First-principles data

RPBE gives TiNiAs (space group Pnma) (compare: elements) a volume V from the Hammer–Hansen–Nørskov functional (RPBE) of 14.23 Å3/atom and an energy of formation E_f at the RPBE level of -0.714 eV/atom.

RPBE gives HfVSi (space group P4/nmm) (compare: elements) a volume V from the Hammer–Hansen–Nørskov functional (RPBE) of 16.36 Å3/atom and an energy of formation E_f at the RPBE level of -0.710 eV/atom.

RPBE gives NaCl-type thorium monosulphide (compare: mixture) a volume V from the Hammer–Hansen–Nørskov functional (RPBE) of 23.72 Å3/atom and an energy of formation E_f at the RPBE level of -1.743 eV/atom. Experimentally, it has a volume of 22.80 Å³/atom (diffraction) and a formation enthalpy of -94.5 kcal/mol (single crystal, 298 K).

RPBE gives damiaoite (PtIn2) (compare: mixture) a volume V from the Hammer–Hansen–Nørskov functional (RPBE) of 23.28 Å3/atom and an energy of formation E_f at the RPBE level of -0.465 eV/atom. In the lab, it shows a volume of 21.48 Å³/atom (diffraction).

RPBE predicts that NiAs-type IrSb (compare: mixture) has a volume V from the Hammer–Hansen–Nørskov functional (RPBE) of 20.33 Å3/atom and an energy of formation E_f at the RPBE level of -0.156 eV/atom.

RPBE predicts that Ta4ZnB (space group P4/mcc) (compare: mixture) has a volume V from the Hammer–Hansen–Nørskov functional (RPBE) of 15.56 Å3/atom and an energy of formation E_f at the RPBE level of -0.296 eV/atom.

RPBE predicts that MgBeSi2P4 (space group I-4) (compare: mixture) has a volume V from the Hammer–Hansen–Nørskov functional (RPBE) of 19.40 Å3/atom and an energy of formation E_f at the RPBE level of -0.354 eV/atom.

RPBE predicts that ScBC (space group Cmcm) (compare: mixture) has a volume V from the Hammer–Hansen–Nørskov functional (RPBE) of 11.04 Å3/atom and an energy of formation E_f at the RPBE level of -0.478 eV/atom.